compound & symmetry & system & functional & remark & top optical phonon [cm⁻¹] & measured \\
\hline
chalcopyrite BeSiN2 & I-42d & under 7.5 GPa pressure & DFT (PBEsol) & without LO-TO splitting & 909 & - \\
InAl2As2Bi & P3m1 & with the lattice vectors of InAl2As2Sb & DFT (PBEsol) & without LO-TO splitting & 363 & - \\
Y6WO12 & R-3 & +1.5% biaxial strain in the (11-20) plane & DFT (r2SCAN) & without LO-TO splitting & 783 & - \\
MgSiO3 post-perovskite & Cmcm & - & DFT (PBEsol) & without LO-TO splitting & 806 & MgSiO3 (R-3): highest zone-centre phonon 802 cm⁻¹ (powder, 293 K, Raman spectroscopy) \\
Ga2LaSb & P4/mmm & - & MACE-MPA-0 (machine-learned potential) & without LO-TO splitting & 121 & - \\
GeO2 & P-3m1 & - & r²SCAN+D3(BJ) & without LO-TO splitting & 621 & GeO2 (rutile-type, P42/mnm): highest zone-centre phonon 873 cm⁻¹ (300 K, micro-Raman spectroscopy) \\
Cs2Na2HgAs2 & R-3m & - & PET-MAD-S 1.6 (machine-learned potential) & without LO-TO splitting & 240 & - \\
WTeO6 & R-3 & - & DFT (r2SCAN) & without LO-TO splitting & 974 & - \\
SnBrI3 & P2_1 & - & HSE06+D3(BJ) & without LO-TO splitting & 262 & - \\
BiAu3Na2KSb & R3m & - & WC & without LO-TO splitting & 196 & - \\
VInSe2 & P-6m2 & - & hybrid DFT (HSE06) & without LO-TO splitting & 400 & - \\
TiGeSi2O8 & Immm & +1.6% equibiaxial strain in (001) & DFT (r2SCAN) & without LO-TO splitting & 892 & - \\